HSE06 run on Rb2Cu2MnTe4 (space group C2/m) finished: calculated band gap = 0.00 eV
HSE06 run on P4N4Cl8 (space group P42/n) finished: calculated band gap = 5.43 eV
HSE06 run on cubic Ra₂MnZrO₆ (space group Fm-3m) finished: calculated band gap = 3.18 eV
HSE06 run on monoclinic NiCo₃O₈ (space group C2/m) finished: calculated band gap = 2.51 eV
r²SCAN run on monoclinic TlPb₂SbO₆ (space group C2/c) finished: calculated band gap = 1.40 eV
HSE06 run on monoclinic RbTl₂GeS₃ (space group C2/m) finished: calculated band gap = 2.25 eV
HSE06 run on monoclinic C₁₀H₂₀Cl₂N₄Pd (space group P2₁/c) finished: calculated band gap = 3.56 eV
HSE06 run on SnS2 (space group Fd-3m) finished: calculated band gap = 2.07 eV [measured: SnS2 (hexagonal, P-3m1): band gap 2.3 eV]
r²SCAN run on orthorhombic Mo₂O₃(PO₄)₂ (space group Pnma) finished: calculated band gap = 2.09 eV
r²SCAN run on Mg2MnRuAs2 (space group Ibam) finished: calculated band gap = 0.00 eV
HSE06 run on K3Cu3Th2S7 (space group Cmcm) finished: calculated band gap = 2.32 eV [measured: optical gap 2.49 eV (at an unstated temperature, by optical spectroscopy)]
HSE06 run on AgPt2Se4 (space group P2/m) finished: calculated band gap = 0.67 eV
HSE06 run on cubic Co₃MnSe₄ (space group P-43m) finished: calculated band gap = 1.67 eV
HSE06 run on tetragonal TaFe₂Ir (space group P4/mmm) finished: calculated band gap = 0.00 eV
HSE06 run on rhombohedral NaScIn₂Br₆ (space group R3) finished: calculated band gap = 3.53 eV
GW (G₀W₀@r2SCAN) run on WMoO6 (space group R3m) finished: calculated band gap = 3.56 eV
HSE06 run on trigonal Cs₃Sr₂PbBr₉ (space group P-3m1) finished: calculated band gap = 4.84 eV
HSE06 run on PrZn2PN4 (space group I-42m) (remark: 4f levels left out) finished: calculated band gap = 3.44 eV
HSE06 run on Cs2SnAs2O6 (space group P-3m1) finished: calculated band gap = 3.70 eV
HSE06 run on tetragonal BaSrCu₂O₄ (space group P4/mmm) finished: calculated band gap = 1.93 eV
HSE06 run on tetragonal K₂HgBr₂F₂ (space group I4/mmm) finished: calculated band gap = 3.28 eV
HSE06 run on trigonal TiO₂ (titanium(IV) oxide) (space group P3₁21) finished: calculated band gap = 5.24 eV [measured: TiO2 (phase not stated): band gap 3.2 eV (bulk)]
HSE06 run on Ba2CaSnSe4 (space group P2/m) finished: calculated band gap = 2.13 eV
r2SCAN+rVV10 run on C9H11BrN2O4 (space group P21) finished: calculated band gap = 3.16 eV
HSE06 run on monoclinic LiTlCdO₃ (space group P2₁/m) finished: calculated band gap = 1.45 eV
HSE06 run on tetragonal MgInRhO₄ (space group P4₁22) finished: calculated band gap = 3.28 eV
r²SCAN run on tetragonal Y₂Cu₄GaSi₃ (space group P-4m2) finished: calculated band gap = 0.00 eV
r²SCAN run on orthorhombic Ba₃Pt₂Ag₃ (space group Cmcm) finished: calculated band gap = 0.00 eV
HSE06 run on orthorhombic KBaVO₄ (space group Pnma) finished: calculated band gap = 5.64 eV
HSE06 run on hexagonal SnNbS₂ (space group P6₃/mmc) finished: calculated band gap = 0.00 eV
HSE06 run on orthorhombic K₂HBO₂ (space group Cmc2₁) finished: calculated band gap = 6.17 eV
HSE06 run on monoclinic Ag₂Zn₂Cl₇ (space group C2/m) finished: calculated band gap = 0.55 eV